Calculated properties

- In2Co2YLa3 in Cm: vdW-DF2 (remark: doubtful: it includes the strain energy of another functional's geometry) La2CoIn–Y2CoIn mixing energy (Cmcm endmembers as reference) 14.55 meV atom⁻¹
- 3R-WS2 in R3m, sheet, 1 layer: rev-vdW-DF2 ionisation energy 5.92 eV [observed: WS2 (R3m): ionisation energy 5.74 eV (film, 1 layer)]
- GaCuMg2S4 in I-42m, substitutional P on the S site, 1 in 16: HISS calculated largest energy gap near the Fermi level 1.695 eV, calculated gap between the highest occupied and lowest unoccupied levels 1.286 eV, total spin magnetic moment of the cell 1 Bohr magnetons, max. atomic spin moment ms 0.286 Bohr magnetons
- InGa6P5As2 in R3m, neutral Ga vacancy (site 1 of 6), 42-atom cell: r²SCAN average outward displacement of the defect's nearest neighbors -0.042 Å, largest host-atom relaxation distance 0.165 Å
- LaPt2Zn4 in P42/mnm, (100) surface, 11.3 Å film: r²SCAN+SOC (remark: doubtful) DOS within ~0.2 eV of EF 0.536 states/eV per atom
- Al3CoSc2 in P63/mmc, neutral Al-on-Co antisite defect, 36-atom cell, from the pure elements: MS-PBEl (remark: doubtful: it includes the strain energy of another functional's geometry) defect formation energy 0.52 eV
- WBa2O3F4 in Cc, substitutional H on the O site (site 2 of 3), 1 in 12: r²SCANh calculated largest energy gap near the Fermi level 3.014 eV, calculated gap between the highest occupied and lowest unoccupied levels 2.180 eV, total spin magnetic moment of the cell 1 Bohr magnetons, max. atomic spin moment ms 0.388 Bohr magnetons
- Al2WO6 in P42/mnm, V substituting for W, 1 in 4: LAK (remark: doubtful: it includes the strain energy of another functional's geometry) ΔE_sub 1.75 eV
- WVTi3C5 in R3m, neutral vanadium monovacancy, 40-atom cell: PBEsol DOS within ~0.4 eV of EF 0.294 states/eV per atom
- GaPdRhTi in I-4m2: HSE12s (remark: doubtful: the average over energy may be far from the value at the Fermi level itself, and can even change the other way) DOS within ~0.4 eV of EF 0.215 states/eV per atom
- CdZnS2 in Pmn21, (110) surface, 13.7 Å film: r²SCAN+rVV10+SOC calculated Eg 2.13 eV
- Co4ZrHf2Si4 in Immm: SOGGA DOS within ~0.4 eV of EF 0.674 states/eV per atom
- Sn2Pt3S3Se7 in P3m1: OFR2 DOS within ~0.4 eV of EF 0.131 states/eV per atom
- Cu2AgNi in I4/mmm, neutral Cu monovacancy, 32-atom cell: PBEsol DOS within ~0.4 eV of EF 0.778 states/eV per atom
- ordered Mg0.5Cd0.5HfTiO5 in Cm: r²SCAN mean atomic volume 12.8 Å³/atom
- Sn3MoVTe10 in Cm: r²SCAN (remark: doubtful) formation energy per atom -0.18 eV per atom
- ordered ZnS0.25Te0.75 in P1, neutral Te monovacancy (site 1 of 3), 32-atom cell, from the pure elements: PET-MAD-S 1.6 (machine-learned potential) defect formation energy 3.27 eV
- Ba3Sb2O in Pbam, substitutional Pb on the Sb site (site 2 of 2), 1 in 16: HSE06 calculated largest energy gap near the Fermi level 0.362 eV, calculated gap between the highest occupied and lowest unoccupied levels 0.000 eV
- ZrTe3 (zirconium tritelluride) in P21/m, two-dimensional structure, 3 layers: HSE06+D3(BJ) DOS within ~0.2 eV of EF 0.218 states/eV per atom
- CuCo5Ti4 in P4/mmm: PET-OMat-S (machine-learned potential) K0 157 GPa
- NiPd4 in I4/mmm, (001) surface plane, 9.3 Å film: r²SCAN spin polarisation of the electronic states near the Fermi level -47.10 %
- CeRuAsO in P4/nmm, (101) surface, 10.8 Å film: MACE-MPA-0 (machine-learned potential) surface energy σ 1.15 J m⁻²
- LaLuO2Te in I4mm: r²SCAN K0 80 GPa
- CuAuAg7 in P312: MACE-MPA-0 (machine-learned potential) aggregate shear-wave velocity VS 1.566 km s⁻¹, Debye temperature derived from elastic moduli 202.8 K